DFT results

When ordered Sn0.3Si0.7 [I-4m2] is calculated with PET-OMAD-S (machine-learned potential) (remark: without LO-TO splitting), the highest phonon wavenumber at q = 0 (without LO–TO splitting) is 465 cm-1. As measured, Li2CdSnS4 (Pmn21) has a = 7.955, b = 6.968, c = 6.489 Å (296 K, diffraction, on the paper's own axes). When Li2CdSnS4 [Pmn21] (biaxially strained by -1.5% in the (010) plane) is calculated with DFT (r2SCAN), the unit-cell parameter a is 7.886 Å, the b-axis length is 7.083 Å, the cell length c is 6.433 Å, the density is 3.450 g/cm³, the avg. NN distance r_NN is 2.412 Å and the minimum distance from Li to its nearest neighbors is 2.391 Å. When Co3SeSn2Te [R3m] (biaxially strained by -4.5% in the (10-10) plane) is calculated with DFT (PBEsol), the calculated band gap is 0.00 eV. We ran MEAM (force field) on MnFeCo2 [P4/mmm] and found that its compression modulus is 194 GPa. In the lab, unstrained PtSb (NiAs type, P63/mmc) shows a = 4.13, c = 5.47 Å. We ran DFT (PBE) on stumpflite (PtSb) (biaxially strained by -1% in the (11-20) plane) and found that its unit-cell parameter a is 4.208 Å, its cell length c is 5.482 Å, its density is 12.39 g/cm³, its avg. NN distance r_NN is 2.767 Å, its minimum distance from Sb to its nearest neighbors is 2.792 Å and its maximum distance from Sb to its first-shell neighbors is 2.805 Å. When ordered Mg0.5Cd0.25Zn0.25O [R3m] is calculated with SevenNet-l3i5 (machine-learned potential) (remark: without LO-TO splitting), the highest phonon wavenumber at q = 0 (without LO–TO splitting) is 572 cm-1. We ran DFT (PBEsol) on Mg2TiSiO6 [R3] (remark: doubtful: it includes the strain energy of another functional's geometry) and found that its enthalpy of formation is -2.88 eV atom⁻¹. When ordered W0.5Mo0.5N [P63/mmc] is calculated with PET-OMat-S (machine-learned potential), the enthalpy of formation is -0.34 eV atom⁻¹. We ran DFT-LDA on Al3As2Bi [P3m1] and found that its volume per atom is 25.0 Å³/atom. We ran MACE-MPA-0 (machine-learned potential) on LiErSe2 [R-3m] (+2.4% biaxial strain in the (0001) plane, other dimensions held) and found that its elastic strain energy is 9.313 meV/atom and its average in-plane stress (tensile positive) is 2.572 GPa. We ran DFT (PBE) on PbCdSSe [P63mc] (uniaxial strain ε = -2.25% along [0001]) (remark: without LO-TO splitting) and found that its highest phonon wavenumber at q = 0 (without LO–TO splitting) is 210 cm-1. When Fe3PtPd [P4mm] is calculated with DFT (PBE), the volume per atom is 13.6 Å³/atom. We ran SCAN on Ta2NbN3 [P-6] (remark: doubtful: it includes the strain energy of another functional's geometry) and found that its enthalpy of formation is -1.33 eV atom⁻¹. When LaScTa2O8 [P2] is calculated with GW (G0W0 from PBE), the calculated direct gap E_g,dir is 5.754 eV. We ran DFT (PBEsol) on In3Ga2Sb5 [R3m] (+1.5% biaxial strain in the (0001) plane, other dimensions held) (remark: doubtful) and found that its mean density of states in a window of roughly ±0.2 eV centred on E_F is 0.040 states/eV per atom. When ordered ZnS0.25Se0.5Te0.25 [Pmm2] (uniaxial strain ε = -1% along [100]) is calculated with DFT (PBEsol), the maximum distance from Zn to its first-shell neighbors is 2.573 Å and the mean lateral strain ε_lat is 0.288 %. Measurements on unstrained BaTiO3 (Pm-3m) find a band gap of 3.41 eV (thermal gap from high-temperature equilibrium conductivity (above 600 C), conductivity minimum vs PO2). We ran GW (G0W0 from PBE) on cubic perovskite BTO (biaxially strained by -1% in the (001) plane) and found that its calculated direct gap E_g,dir is 3.167 eV. When ferrous sulfide [P4/nmm] is calculated with r²SCAN+rVV10, the mean density of states in a window of roughly ±0.2 eV centred on E_F is 0.485 states/eV per atom and the average electron speed at the Fermi level is 3.364 10⁵ m/s. We ran DFT (PBEsol) on D022 VAl3 [I4/mmm] and found that its volume per atom is 14.5 Å³/atom. We ran PBE+D3(BJ) on alpha-bismuth (remark: doubtful) and found that its mean density of states in a window of roughly ±0.2 eV centred on E_F is 0.065 states/eV per atom. We ran PBE+D2 on magnesium germanium nitride [R-3m] (remark: doubtful: it includes the strain energy of another functional's geometry) and found that its enthalpy of formation is -0.47 eV atom⁻¹. We ran PBE+D3(BJ) on PdNiTe4 [P2/m] (biaxially strained by +3% in the (001) plane) and found that its unit-cell parameter a is 5.225 Å, its b-axis length is 4.048 Å, its cell length c is 6.708 Å, its density is 7.908 g/cm³, its avg. NN distance r_NN is 2.616 Å and its minimum distance from Pd to its nearest neighbors is 2.697 Å. We ran PET-OMAD-S (machine-learned potential) on A15 Nb3Au (uniaxial strain ε = -2% along [111]) and found that its elastic strain energy is 2.186 meV/atom and its uniaxial tensile stress (negative in compression) is -2.100 GPa. When BiSbO2Te2 [Cmmm] (at 6 GPa) is calculated with DFT (PBE), the volume per atom is 22.7 Å³/atom. When BaSrHfSnO6 [Pmmm] (uniaxial strain ε = +0.8% along [010]) is calculated with PET-OMAD-S (machine-learned potential), the elastic strain energy is 0.631 meV/atom and the uniaxial tensile stress (negative in compression) is 1.834 GPa. When WMo3Se2Te6 [Cm] (-0.5% uniaxial strain along [010]) is calculated with rev-vdW-DF2, the volume per atom is 24.2 Å³/atom. When AgCo3 [Pm-3m] is calculated with MACE-MPA-0 (machine-learned potential), the shear modulus (VRH average) is 73.41 GPa, the VRH Young's modulus is 192.2 GPa, the second-order elastic constant C11 is 222.4 GPa, the second-order elastic constant C12 is 139.9 GPa, the second-order elastic constant C44 is 108.0 GPa and the Poisson's ratio (Voigt–Reuss–Hill average) is 0.309. When sodium disilicate [Ccc2] (biaxially strained by +1% in the (001) plane) is calculated with DFT (r2SCAN), the elastic strain energy is 1.318 meV/atom and the average in-plane stress (tensile positive) is 1.621 GPa. When strontium lanthanum gallate [I4mm] (uniaxial strain ε = -1% along [110]) is calculated with PBE0@PBE, the calculated band gap is 5.94 eV. When NaCl-type niobium monocarbide (in the NbN lattice) is calculated with DFT-LDA, the mean density of states in a window of roughly ±0.2 eV centred on E_F is 0.354 states/eV per atom. We ran DFT (r2SCAN) on potassium hexabromoselenate [Fm-3m] (uniaxial strain ∥ [111]: +2%, transverse dimensions constant) (remark: doubtful) and found that its hole effective mass (harmonic mean over directions) is 1.110 m₀. When 10H-zinc sulphide [P63mc] (uniaxial strain ∥ [1-100]: -3%, transverse dimensions constant) is calculated with Stillinger-Weber (force field), the elastic strain energy is 7.943 meV/atom and the uniaxial tensile stress (negative in compression) is -4.960 GPa.